Simulation summary

compound & space group & case & method & remark & result & experiment \\
\hline
Sr2Au2NiO2Se2 & I4/mmm & - & hybrid DFT (HSE06) & doubtful & highest spin magnetic moment among all atomic sites 0.005 μ_B & - \\
NiRe2O8 & P-3m1 & +3% biaxial strain in the (0001) plane & LDA+U & - & highest spin magnetic moment among all atomic sites 1.792 μ_B; ΔE vs. the undeformed cell 8.145 meV atom⁻¹; mean in-plane stress σ∥ (positive = tensile) 2.883 GPa & - \\
NiCN2 & R-3m & - & hybrid DFT (HSE06) & - & highest spin magnetic moment among all atomic sites 1.658 μ_B & - \\
Ba2HfMnO6 & Fm-3m & - & DFT (r2SCAN) & not the ground state & highest spin magnetic moment among all atomic sites 2.636 μ_B & - \\
VPbO2 & R-3m & +2% uniaxial strain along [11-20], other dimensions held & hybrid DFT (HSE06) & - & highest spin magnetic moment among all atomic sites 1.681 μ_B & - \\
AuCrSe2 & R3m & - & DFT-PBEsol & - & highest spin magnetic moment among all atomic sites 2.872 μ_B & - \\
Rb2VMnF6 & Fm-3m & - & SCAN+rVV10 & - & highest spin magnetic moment among all atomic sites 4.580 μ_B & - \\
CoGa2S4 & I-4 & - & DFT-PBEsol & - & highest spin magnetic moment among all atomic sites 2.103 μ_B & - \\
Mn9CoPt2 & P-3m1 & - & HISS & not the ground state; doubtful: the run may have ended in a false, metastable or unconverged electronic or spin state & highest spin magnetic moment among all atomic sites 4.007 μ_B & - \\
NiRhF6 & R-3 & -2.4% biaxial strain in the (0001) plane & MS0 & - & highest spin magnetic moment among all atomic sites 1.794 μ_B & - \\
Na2MnSnCl6 & R3 & - & rSCAN & - & highest spin magnetic moment among all atomic sites 4.533 μ_B & - \\
Mg3Mn3Se4Te2 & P3m1 & - & r2SCAN+rVV10 & not the ground state & highest spin magnetic moment among all atomic sites 4.529 μ_B & - \\
Cd2MnI2Cl4 & C2/m & - & r2SCAN+SOC & - & highest spin magnetic moment among all atomic sites 4.511 μ_B; largest orbital moment magnitude on any atom 0.004 μ_B & - \\
Fr2MoOBr5 & I4mm & on the lattice of Fr2MoOCl5 & DFT-PBEsol & - & highest spin magnetic moment among all atomic sites 0.429 μ_B & - \\
KLa2RuO6 & C2/m & - & LAK & not the ground state & highest spin magnetic moment among all atomic sites 2.219 μ_B & - \\
MgCdVO4 & Cm & - & DFT (r2SCAN) & - & highest spin magnetic moment among all atomic sites 0.849 μ_B & - \\
MgNi2O3 & C2/m & - & DD-r2SCANH & - & highest spin magnetic moment among all atomic sites 1.667 μ_B & - \\
TaCoSn & F-43m & on the lattice of VCoSn & DFT (LDA) & - & highest spin magnetic moment among all atomic sites 0.000 μ_B & - \\
YTiInAl & P4mm & on the lattice of YScInAl & DFT (r2SCAN) & doubtful & highest spin magnetic moment among all atomic sites 1.230 μ_B & - \\
TlMnF6 & R-3 & - & DFT (r2SCAN) & doubtful: two programs disagree under PBEsol & highest spin magnetic moment among all atomic sites 3.412 μ_B & - \\
Ba2RuInO6 & Fm-3m & +1.5% biaxial strain in the (111) plane & DFT (LDA) & not the ground state & highest spin magnetic moment among all atomic sites 1.836 μ_B & - \\
AgNi2AlO4 & I-42m & +2.4% biaxial strain in the (110) plane, other dimensions held & PBEsol+U & - & highest spin magnetic moment among all atomic sites 1.644 μ_B & - \\
FeNbO4 & Pnc2 & on the lattice of ScNbO4 & MVS & - & highest spin magnetic moment among all atomic sites 4.187 μ_B & - \\
Ni2SiO4 & Fd-3m & -1.5% biaxial strain in the (111) plane & r2SCAN0 & doubtful & highest spin magnetic moment among all atomic sites 1.767 μ_B & unstrained Ni2SiO4 (Pnma): ordered moment = 2.03 μB (for Ni, 2 K, neutron powder diffraction) \\